DFT results

According to r2SCAN, rhombohedral Ba$_{6}$Pd$_{5}$O$_{15}$ (R32) has an enthalpy of formation of -1.78 eV/atom.
At the PBEsol level, rhombohedral KLiHgAs (R3m) shows an average volume per atom of 26.3 Å³/atom.
At the WC level, hexagonal ZrPo (P6$_{3}$/mmc) shows an average volume per atom of 26.1 Å³/atom. Experiment gives it a volume of 24.30 Å³/atom (diffraction).
According to r2SCAN, tetragonal ScAgIn$_{2}$ (P4/mmm) (P4/mmm chemical order, 67% hetero-pairs) has a ρ of 7.541 g/cm3 and a ⟨d$_{NN}$⟩ of 3.087 Å.
According to r²SCAN-L, monoclinic Sr$_{2}$Ir (C2/m) has an average volume per atom of 32.0 Å³/atom.
According to MS-B86bl, monoclinic Cr$_{4}$CP$_{3}$ (C2) (at 8 GPa) has a density of states within about 0.4 eV of the Fermi energy of 0.570 states/eV per atom.
At the HSEsol level, hexagonal BaPt$_{3}$Cu$_{2}$ (P6/mmm) shows a bulk modulus of 145 GPa.
According to GW (G0W0@r²SCAN), tetragonal SrWO$_{4}$ (I4$_{1}$/amd) has a theoretical lowest direct bandgap of 7.303 eV.
At the mTASK level, trigonal CsKTeSe (P3m1) (uniaxial strain ∥ [11-20]: +1.2%) shows a conduction-band effective mass of 0.49 m0.
According to PBEsol, La2Y3LuO9 (P3m1) (-3.6% uniaxial strain along [0001]) has an energy relative to the unstrained structure of 6.458 meV/atom and a σ$_{uniaxial}$ (tensile > 0) of -3.834 GPa.
At the r2SCAN level, H4FeO2Cl2 (C2/m) (remark: doubtful) shows a lattice parameter b of 8.636 Å. Measurements on it find b = 8.548, c = 3.637 Å (X-ray diffraction, on the paper's own axes).
At the r²SCAN+D3(BJ) level, tetragonal C$_{4}$H$_{12}$Br$_{2}$CuN$_{20}$ (P4nc) (constrained to the C$_{4}$H$_{12}$Cl$_{2}$CuN$_{20}$ lattice) shows a theoretical bandgap of 0.90 eV.
According to PBEsol, orthorhombic Sc$_{3}$InGaN$_{5}$ (Imm2) ((001)-plane biaxial strain: -4.5%, cell clamped out of plane) has a theoretical bandgap of 0.62 eV.
According to M08-SO, tetragonal MgAg$_{2}$SiTe$_{4}$ (I-42m) has a theoretical bandgap of 3.01 eV.
According to GFN1-xTB (tight binding), hexagonal ordered W$_{0.5}$Mo$_{0.5}$S$_{2}$ (P-6m2) (P-6m2 chemical order, 0% hetero-pairs) (remark: doubtful: it relaxed to a cell whose proportions differ from the given one's by over 8%) has a theoretical bandgap of 0.93 eV. When W0.5Mo0.5S2 (alloy, P63/mmc) is measured, the band gap is 1.4 eV (photoluminescence at ambient conditions).
According to PET-OMat-S (machine-learned potential), tetragonal Fe$_{2}$Ru$_{9}$Au (P4/mmm) has a bulk modulus of 245 GPa.
At the PBEsol level, triclinic W$_{2}$Rh$_{2}$CoAl$_{5}$ (P1) (P1 ordered phase) shows a density of states within about 0.4 eV of the Fermi energy of 0.452 states/eV per atom and a relative energy vs. C2/m ordering of -1.763 meV/atom.
At the r²SCAN+rVV10 level, trigonal Mn$_{2}$Ga$_{2}$S$_{5}$ (P-3m1) (ferromagnetic (11-20) sheets with alternating magnetization) shows a net magnetic moment μ of 0.00 μ_B/atom.
According to LDA, Mn4Rh4CoIr3Si4 (P-43m) has a density of states within about 0.4 eV of the Fermi energy of 0.693 states/eV per atom, a spin polarisation of the electronic states near the Fermi level of -21.73 % and a maximum local spin moment of 3.392 μB.
At the r2SCAN level, orthorhombic IrB$_{2}$ (Pmmn) (at 10 GPa) shows a longest Ir–X distance (X = first-shell neighbor) of 2.236 Å and a volume change of -3.244 %.
At the PBEsol level, trigonal LaAu$_{2}$CdGa$_{2}$ (P-3m1) (uniaxial strain ∥ [0001]: +3%) shows a theoretical bandgap of 0.00 eV.
According to MACE-MPA-0 (machine-learned potential), hexagonal PuNi$_{5}$ (P6/mmm) has an average volume per atom of 13.7 Å³/atom. In experiments on it, the volume is 13.62 Å³/atom (diffraction).
According to SevenNet-l3i5 (machine-learned potential), orthorhombic GdScCu$_{4}$ (Pnnm) has an average volume per atom of 16.9 Å³/atom.
According to r²SCAN+D3(BJ), trigonal Ga$_{7}$AlTeSe$_{7}$ (P3m1) (uniaxial strain ∥ [1-100]: +1%) has an energy relative to the unstrained structure of 0.640 meV/atom and a σ$_{uniaxial}$ (tensile > 0) of 0.892 GPa.
At the PBEsol level, Ta4RhFe3 (P4/mmm) (+1.5% shear strain between [100] and [001]) shows a density of states within about 0.2 eV of the Fermi energy of 0.902 states/eV per atom, a spin polarisation of the electronic states near the Fermi level of 37.81 %, a maximum local spin moment of 1.340 μB, an energy relative to the unstrained structure of 0.637 meV/atom and a shear stress of 0.950 GPa.
At the HSE06 level, γ-MoC shows a density of states within about 0.2 eV of the Fermi energy of 0.156 states/eV per atom and an average Fermi velocity of 6.278 10⁵ m/s.
At the HSE06+D3(BJ) level, rhombohedral TaO$_{2}$ (R-3m) shows a theoretical bandgap of 0.00 eV. As measured, TaO2 (P42/mnm) has a band gap of 0.3 eV (film, spectroscopic ellipsometry).
At the HSE06 level, vacancy-ordered double perovskite Cl6PtRb2 (Fm-3m) shows a theoretical lowest direct bandgap of 3.277 eV.
At the PET-OMAD-S (machine-learned potential) level, monoclinic TiMo (C2/m) shows an average volume per atom of 15.5 Å³/atom.
At the HSE06+BSE level, rhombohedral LiAg$_{2}$MoO$_{3}$F$_{3}$ (R3) (constrained to the Na$_{2}$LiMoO$_{3}$F$_{3}$ lattice) shows a binding energy of the lowest zero-momentum exciton of 1.018 eV, a lowest optically allowed excitonic transition energy of 2.658 eV and a n at 589 nm including e–h interaction of 2.212.
According to HSE06+D3, monoclinic C$_{4}$H$_{8}$N$_{2}$O$_{3}$ (P2$_{1}$) (at 3 GPa) has a unit cell dimension a of 4.920 Å, a lattice parameter b of 6.298 Å, a c-axis length of 7.870 Å, a ρ of 1.804 g/cm3 and a ⟨d$_{NN}$⟩ of 1.111 Å. In the lab, C4H8N2O3 (P21) shows a = 5.062, b = 6.7, c = 8.054 Å (single crystal, 90 K, single-crystal X-ray diffraction, on the paper's own axes).
At the GFN1-xTB (tight binding) level, cubic Cu$_{7}$Sb (Fm-3m) (remark: without LO-TO splitting) shows a highest-frequency Γ mode without LO–TO splitting of 199 cm^-1.